Computed values

evGW0@r²SCAN run on PdTeO3 [P2_1/m, no. 11], biaxially strained by +1% in the (001) plane, cell otherwise fixed finished: calculated minimum direct energy gap = 2.444 eV
hybrid DFT (HSE06) run on Li2InGaS4 [I-4, no. 82], 8 GPa finished: calculated minimum direct energy gap = 4.132 eV
HLE17 run on GaAlB2N4 [R3m, no. 160], ε_biax = +1% in the (0001) plane finished: calculated minimum direct energy gap = 4.038 eV
sX-LDA run on Zn2STe [P3m1, no. 156], +1.5% uniaxial strain parallel to [0001] finished: calculated minimum direct energy gap = 0.869 eV
hybrid DFT (HSE06) run on Be2Ge2P3Sb [C2] finished: calculated minimum direct energy gap = 1.411 eV, hole eff. mass (directional harmonic avg.) = 0.217 m0
HSE06+D3 run on ZnPSeS2 [C2/m] finished: calculated minimum direct energy gap = 3.197 eV
HSE12 run on CdSnO3 [P2_1/m, no. 11], -2.25% uniaxial strain parallel to [010] finished: calculated minimum direct energy gap = 2.911 eV [measured: unstrained CdSnO3 (Pnma): optical gap = 3.0 eV (at an unstated temperature)]
hybrid DFT (HSE06) run on Li2O [P4_2/mnm, no. 136], +1.5% strain along the [100] axis, no transverse cell relaxation finished: calculated minimum direct energy gap = 5.093 eV
DFT (LDA) run on InS [R-3m, no. 166], biaxially strained by -3% in the (0001) plane, cell otherwise fixed finished: calculated minimum direct energy gap = 1.108 eV [measured: unstrained InS (orthorhombic, Pnnm): smallest direct gap = 2.58 eV (single crystal, 10 K, optical absorption)]
GW (G0W0 from r²SCAN) run on Sc8S5O7 [C2, no. 5] finished: calculated minimum direct energy gap = 3.517 eV
GW (G0W0 from r²SCAN) run on ZrTi2Ni3Si3 [P3m1, no. 156], ε_biax = -1.5% in the (0001) plane finished: calculated minimum direct energy gap = 1.568 eV
hybrid DFT (HSE06) run on BaBiO2I [I4mm], +6.75% shear strain between [100] and [001] finished: calculated minimum direct energy gap = 3.201 eV
TM run on AlSe [R-3m, no. 166] finished: calculated minimum direct energy gap = 2.284 eV
HISS run on Li3YSc2S3Te3 [P31m] finished: calculated minimum direct energy gap = 2.965 eV
N12-SX run on RuPSe [P2_1/c, no. 14] finished: calculated minimum direct energy gap = 1.596 eV
DFT (LDA) run on Pb3ZnSTe3 [R3m] finished: calculated minimum direct energy gap = 1.023 eV